Simulation summary

ScBN$_{2}$ (P$\bar{6}$m2) by rVV10 → N(E) within ~0.2 eV of E$_{F}$ 0.418 states/eV per atom, mean Fermi speed 1.839 10⁵ m/s
hafnium titanate (P2$_{1}$), uniaxial strain ∥ [100]: +0.5% by DFT-PBE (remark: doubtful) → electron effective mass m* 2.44 mₑ
triiron tetraselenide (C2/m), FM ordering by r2SCAN+rVV10 → net magnetization 0.61 Bohr magnetons per atom [expt.: Fe3Se4 (ordered NiAs type, C2/m): saturation moment per atom 0.0986 μB]
graphite (carbon) (P6$_{3}$/mmc), (0001) in-plane biaxial strain of +0.5% by r2SCAN+rVV10 (remark: without LO-TO splitting) → top zone-centre optical mode 1573 cm^-1 [expt.: unstrained C (P63/mmc): highest zone-centre phonon 1338 cm⁻¹ (polycrystal, UV Raman)]
MgZnO$_{2}$ (P4/mmm), -2.4% uniaxial deformation along [110], cell otherwise fixed by rigid-ion Morse (force field) → E$_{strain}$ 5.816 meV atom⁻¹, uniaxial stress (tension positive) -8.839 GPa
MgZn$_{2}$O$_{3}$ (Cm) by DFT-PBE → calculated E$_{g}$^dir 1.388 eV [expt.: MgZn2O3 (alloy, P63mc): band gap 3.99 eV (film, optical transmission)]
tantalum(IV) selenide, 2D slab, cell parameters taken from TaS$_{2}$ by DFT-r2SCAN → work function Φ 4.73 eV
HfSSe (P3m1) by GW (G₀W₀@LDA) → calculated band-gap energy 1.12 eV
wurtzite magnesium monoxide by DFT-PBEsol (remark: without LO-TO splitting) → top zone-centre optical mode 526 cm^-1 [expt.: MgO (rocksalt, Fm-3m): highest zone-centre phonon 396 cm⁻¹ (single crystal, 300 K, infrared spectroscopic ellipsometry)]
Sn$_{2}$S$_{3}$Se (Pmc2$_{1}$), uniaxial strain ∥ [010]: -1.2% by PBE+D3(BJ) → longest S bond length in the first coordination shell 2.606 angstrom, average strain perpendicular to the loading direction 0.332 %
TiMoRe$_{2}$ (Fm$\bar{3}$m), (110)-plane biaxial strain: -3%, cell clamped out of plane by SCAN → N(E) within ~0.2 eV of E$_{F}$ 0.300 states/eV per atom, mean Fermi speed 4.486 10⁵ m/s, E$_{strain}$ 66.69 meV atom⁻¹, average in-plane stress (σ$_{xx}$ + σ$_{yy}$)/2 (tensile > 0) -25.20 GPa
TiW$_{2}$NbC$_{4}$ (Pmm2), under an applied pressure of 10 GPa by DFT-r2SCAN → V/N 10.5 Å³ per atom
Zn$_{2}$SnGeN$_{4}$ (Pc), uniaxial strain ∥ [001]: +0.75% by DFT-PBE (remark: doubtful: the differences between the cells may be largely numerical noise or rounding) → hole conductivity effective mass (directional harmonic mean) 0.273 mₑ
InGaAsSb (Pmm2), (001) in-plane biaxial strain of +2.4% by WC → E$_{strain}$ 7.016 meV atom⁻¹, average in-plane stress (σ$_{xx}$ + σ$_{yy}$)/2 (tensile > 0) 1.692 GPa
In$_{3}$ScO$_{6}$ (R3) by revTPSS → calculated band-gap energy 2.05 eV
alpha-quartz silicon(IV) oxide by PBE0 → calculated E$_{g}$^dir 8.630 eV [expt.: SiO2 (P42/mnm): optical gap 8.75 eV (single crystal, 290 K, optical absorption threshold)]
TaNb$_{3}$O$_{8}$ (Pmmm), (010) in-plane biaxial strain of +1% by WC → N(E) within ~0.4 eV of E$_{F}$ 0.486 states/eV per atom
Mg$_{6}$ZnS$_{7}$ (R$\bar{3}$m), uniaxial strain ∥ [0001]: +1% by DFT-PBEsol → average strain perpendicular to the loading direction -0.219 %
epsilon-indium(II) selenide, (0001) in-plane biaxial strain of +1% by PBE+D3(BJ) → lattice parameter a 4.065 angstrom, unit-cell parameter c 16.43 angstrom, calculated density 5.476 g/cm3, ⟨d$_{NN}$⟩ 2.665 angstrom, min. Se–1NN distance 2.664 angstrom, longest Se bond length in the first coordination shell 2.665 angstrom [expt.: unstrained InSe (P-6m2): a = 4.005, c = 16.64 Å (X-ray diffraction); unstrained InSe (phase not stated): density 5.55 g/cm³]
TaHfN$_{2}$ (P3m1) by DFT-r2SCAN → V/N 13.8 Å³ per atom
CaBaSn$_{2}$O$_{6}$ (P4/mmm) by SevenNet-l3i5+D3(BJ) (machine-learned potential) → min. optical phonon freq. at Γ (imag. as negative) -122.1 cm^-1
Sc$_{3}$InGa$_{2}$N$_{6}$ (C2/m), C2/m site ordering, fraction of unlike pairs = 53% by DFT-r2SCAN → V/N 11.0 Å³ per atom
MnSbS3 (R-3), -1.6% biaxial strain in the (0001) plane by r2SCAN+rVV10 → net magnetization 0.00 Bohr magnetons per atom
Zn2STe (P-4m2) by PBE+D3 → bulk modulus K 60 GPa
GeSi$_{2}$O$_{6}$ (C2), (001)-plane biaxial strain: +1.5%, cell clamped out of plane by rigid-ion Morse (force field) → E$_{strain}$ 1.381 meV atom⁻¹, average in-plane stress (σ$_{xx}$ + σ$_{yy}$)/2 (tensile > 0) 1.053 GPa
Cd$_{2}$HgSeTe$_{2}$ (P3m1), (0001) in-plane biaxial strain of +0.75% by DFT-r2SCAN → E$_{strain}$ 0.657 meV atom⁻¹, average in-plane stress (σ$_{xx}$ + σ$_{yy}$)/2 (tensile > 0) 0.523 GPa
ZrSi3O8 (P-4m2), at 12 GPa by RPBE → calculated E$_{g}$^dir 3.599 eV
Fe$_{8}$Co$_{7}$Ni (P4/mmm) by LDA (VWN) → net magnetization 2.19 Bohr magnetons per atom
GaAl$_{7}$As$_{4}$Sb$_{4}$ (Cm), (100)-plane biaxial strain: +3%, cell clamped out of plane by PET-MAD-S 1.6 (machine-learned potential) → E$_{strain}$ 20.14 meV atom⁻¹, average in-plane stress (σ$_{xx}$ + σ$_{yy}$)/2 (tensile > 0) 3.907 GPa
Cs$_{2}$CdSe$_{2}$O$_{6}$ (R$\bar{3}$m), (10$\bar{1}$0) in-plane biaxial strain of +0.75% by DFT (LDA) → V/N 17.7 Å³ per atom [expt.: unstrained Cs2CdSe2O6 (R-3m): volume 18.52 Å³/atom (298 K, diffraction)]
Cd$_{2}$SSe (Cm), Cm site ordering, fraction of unlike pairs = 56% by Stillinger-Weber (force field) → total energy with respect to the Cm configuration with 44% unlike-atom pairs -1.177 meV atom⁻¹
HfVS$_{4}$, 2D slab, uniaxial ΔL/L$_{0}$ = +0.8% along the in-plane direction orthogonal to a shortest lattice vector by DFT-PBE → transverse in-plane strain ε$_{trans}$ -0.133 %